First-principles data

PET-MAD-S 1.6 (machine-learned potential) run on cadmium selenide (CdSe), 2D form (remark: without LO-TO splitting) finished: highest zone-center phonon = 212 cm⁻¹
LDA run on Ga3Al3Sb3Bi2As (Cm), at 1.5 GPa finished: computed smallest direct gap = 0.499 eV
PET-OMat-S (machine-learned potential) run on ScErC4 (Pmmm, no. 47) finished: shear modulus (Hill average) = 91.88 GPa, Young's modulus (Hill average) = 233.9 GPa, Poisson's ratio (Hill average) = 0.273, longitudinal speed of sound in a polycrystal = 6.365 km/s, transverse speed of sound in a polycrystal = 3.559 km/s, elastic Debye temperature = 548.8 K
PBEsol run on BiSn (Pm-3m, no. 221) finished: mean Fermi velocity = 12.62 10⁵ m/s
PBE run on Nb2CSi (R-3m), at 15 GPa finished: volume = 13.3 Å³ per atom
PBEsol run on SnSi6Ge7 (R3, no. 146), +1.6% (0001) biaxial strain (remark: doubtful: the gap is so narrow that the bands may be inverted) finished: hole mass (harmonic mean over directions) = 0.114 m_e
r2SCAN+rVV10 run on Mo2W2Te5SSe2 (Cm, no. 8), -2.4% (100) biaxial strain (remark: doubtful) finished: hole mass (harmonic mean over directions) = 0.758 m_e, energy relative to the unstrained cell = 16.30 meV/atom
LDA run on Si5Ge3 (P-43m) finished: lowest optical phonon at the zone centre (negative if imaginary) = 99.34 cm⁻¹
LDA run on Ga3Ta2Hf3 (P6_3/mcm, no. 193) finished: formation energy = -0.48 eV per atom
WC run on ordered TaSe1.5S0.5, 2D form (remark: doubtful) finished: density of states within about 0.2 eV of the Fermi level = 0.443 states/eV per atom
AM05 run on Al2BiLaO6 (R32, no. 155) (remark: doubtful: it includes the strain energy of another functional's geometry) finished: formation energy = -2.74 eV per atom
r2SCAN+rVV10 run on TiNbGe2 (Pmmm, no. 47) (remark: doubtful: it includes the strain energy of another functional's geometry) finished: formation energy = -0.38 eV per atom
HSE06 run on Ge3Si (P3m1) finished: computed smallest direct gap = 0.586 eV
PBEsol run on defect chalcopyrite mercury thiogallate finished: formation energy = -0.59 eV per atom
r2SCAN run on A15 GaMo3 finished: computed band gap = 0.00 eV; vs experiment: band gap 0 eV (A15, a metal, no gap)
r2SCAN run on rock salt scandium nitride finished: Poisson's ratio (Hill average) = 0.188, longitudinal speed of sound in a polycrystal = 10.14 km/s, transverse speed of sound in a polycrystal = 6.288 km/s, elastic Debye temperature = 915.8 K; vs experiment: Debye temperature 721 K
PBE run on NbZrN2 (P-6m2, no. 187), +3% axial strain in the [11-20] direction finished: density of states within about 0.2 eV of the Fermi level = 0.428 states/eV per atom, mean Fermi velocity = 4.149 10⁵ m/s, energy relative to the unstrained cell = 13.02 meV/atom, uniaxial stress, positive in tension = 11.92 GPa
PET-OMat-S (machine-learned potential) run on Al3GaIn2P6 (P-4m2, no. 115) finished: volume = 22.6 Å³ per atom
r2SCAN run on HfVCN (R3m, no. 160), -1.5% (0001) biaxial strain finished: density of states within about 0.2 eV of the Fermi level = 0.411 states/eV per atom, mean Fermi velocity = 4.253 10⁵ m/s, energy relative to the unstrained cell = 8.951 meV/atom, mean in-plane stress, positive in tension = -9.266 GPa
PBE+U run on Fe3AsO4F3 (R3) finished: lattice constant a = 13.33 Å, lattice constant c = 3.758 Å
PET-OMAD-S (machine-learned potential) run on magnesium hydride (MgH2) (Pnma, no. 62) finished: energy relative to the Pbcn structure = 62.42 meV/atom
PBEsol run on VFeNi6 (Cmmm) finished: density = 8.898 g/cm³, mean distance to the nearest neighbour = 2.462 Å, lattice constant a = 6.996 Å, lattice constant b = 14.00 Å, lattice constant c = 3.497 Å, mean distance from the V site to its 12 nearest neighbours = 2.468 Å
PBEsol run on ordered AlP0.5As0.5 (Pmn2_1, no. 31), with the lattice vectors of Ga2PAs finished: lowest optical phonon at the zone centre (negative if imaginary) = 69.24 cm⁻¹, mean electronic relative permittivity = 8.958, long-wavelength refractive index (mean over directions) = 2.993
PBEsol run on alpha-gallium oxide, +1.6% biaxial strain in (0001), no Poisson relaxation finished: electron effective mass = 0.21 electron masses; vs experiment: Ga2O3 (alpha (corundum, rhombohedral), R-3c): electron mass 0.297 m_e (film, in the basal plane, infrared ellipsometry)
HSE06@PBE run on Ba2LiNaSb2 (P-62m, no. 189) finished: computed band gap = 1.39 eV
PBEsol run on BaCoSnTe4 (I-4) (remark: doubtful) finished: density of states within about 0.2 eV of the Fermi level = 0.226 states/eV per atom, spin polarisation near the Fermi level = -73.41 %
HSEsol run on aluminum hydride (AlH3) (R-3c, no. 167), -2.4% biaxial strain in (0001), no Poisson relaxation finished: computed smallest direct gap = 3.453 eV; vs experiment: unstrained AlH3 (R-3c): optical gap 3.72 eV (powder, UV-vis diffuse reflectance absorption edge)
PBEsol run on ordered GaSe0.5S0.5 (Pmn2_1, no. 31) (remark: doubtful) finished: volume = 23.6 Å³ per atom
MEAM (force field) run on Cr (Im-3m) finished: longitudinal speed of sound in a polycrystal = 7.032 km/s, transverse speed of sound in a polycrystal = 4.149 km/s, elastic Debye temperature = 598.5 K; vs experiment: longitudinal speed of sound 6850 m/s (A2 (bcc), 323 K), transverse speed of sound 4.005 km/s (polycrystal, 293 K), Debye temperature 600 K (calorimetric)
PBEsol run on SrCo2As2 (I4/mmm) finished: lattice constant a = 3.910 Å, lattice constant c = 11.48 Å, density = 6.723 g/cm³, mean distance to the nearest neighbour = 2.488 Å; vs experiment: a = 3.947, c = 11.773 Å (ThCr2Si2-type body-centred tetragonal, diffraction)
r2SCAN run on silver indium telluride (AgInTe2) (P-4m2, no. 115) finished: density = 5.830 g/cm³, mean distance to the nearest neighbour = 2.794 Å, lattice constant a = 4.548 Å, lattice constant c = 6.581 Å, shortest distance from Ag to another atom = 2.781 Å; vs experiment: AgInTe2 (chalcopyrite, I-42d): density 6.12 g/cm³ (X-ray)
r2SCAN run on NbSSe, 2D form, in-plane ε_xx = ε_yy = +1% (remark: without LO-TO splitting) finished: highest zone-center phonon = 362 cm⁻¹